formula, symmetry, system, lab value, functional, remark, result
In2SbAsSeTe5, Pm, +2% biaxial strain in the (001) plane, -, r2SCAN+D3(BJ), doubtful, electronic density of states near the Fermi level (within about 0.2 eV) 0.204 states/eV per atom
SnGe2Se3, P-3m1, +3% biaxial strain in the (0001) plane, -, GGA-PBEsol, -, lattice strain perpendicular to the (0001) planes -2.743 %
CsCl-type RuAl, -, on the lattice of RuSi, "unstrained RuAl (Pm-3m): Poisson's ratio = 0.28 (polycrystal, experimental column of Table 8)", GGA-PBE, -, c44 156.4 GPa; Poisson's ratio (Voigt–Reuss–Hill average) 0.291; polycrystalline longitudinal sound velocity 7.308 km s⁻¹; transverse elastic wave velocity in the polycrystal 3.967 km s⁻¹; Debye temperature from elastic constants 565.4 K
VW2MoS8, P3m1, at 0.5 GPa, -, GGA-PBE, -, magnetic moment per atom 0.06 μB per atom